formula; symmetry; functional; average volume per atom [Å³/atom]; experiment
InMg2; I4_1/amd; DFT-PBEsol; 22; -
Cu7Sn; Fm-3m; DFT-r2SCAN; 13; -
CsF3Sr; R-3; DFT-r2SCAN; 24; -
Cs4SeTe3Zr; Pnma; r2SCAN+rVV10; 47; -
AgCaCdLa; P4mm; DFT-r2SCAN; 28; -
CuTe2Zr6; P-62m; DFT-r2SCAN; 22; -
Lu2Te3; Fddd; r2SCAN+rVV10; 32; -
Sb2TeSe2; R3m; optB86b-vdW; 29; volume = 28.79 Å³/atom (diffraction)
BCsNa2P2; I4/mmm; r2SCAN+rVV10; 27; -
NaCaSb; F-43m; r2SCAN+rVV10; 33; -
ordered SiTe0.5Se1.5; C2; DFT-r2SCAN; 29; -
F2O3Sn2; C2/m; DFT-r2SCAN; 14; -
BePtTh; P4/nmm; DFT-r2SCAN; 19; -
Ge2Pd2Th; I4/mmm; DFT-r2SCAN; 19; -
ClNbO3Sn; Cc; DFT-r2SCAN; 17; -
ClH2SiTl; P2_1/m; r2SCAN+rVV10; 21; -